Calculated properties

Q: What does DD-r2SCANH give for PdTeO3 (space group P2_1/m) ((001)-plane biaxial strain: +0.5%)?
A: The calculated minimum direct energy gap is 2.735 eV.

Q: What does DD-r2SCANH give for ScNbO4 (space group F-43m) (same cell size and shape as AlNbO4)?
A: The calculated minimum direct energy gap is 8.882 eV.
In experiments on unstrained ScNbO4 (monoclinic wolframite-type, P2/c), the band gap is 4.8 eV (powder, UV-vis diffuse reflectance).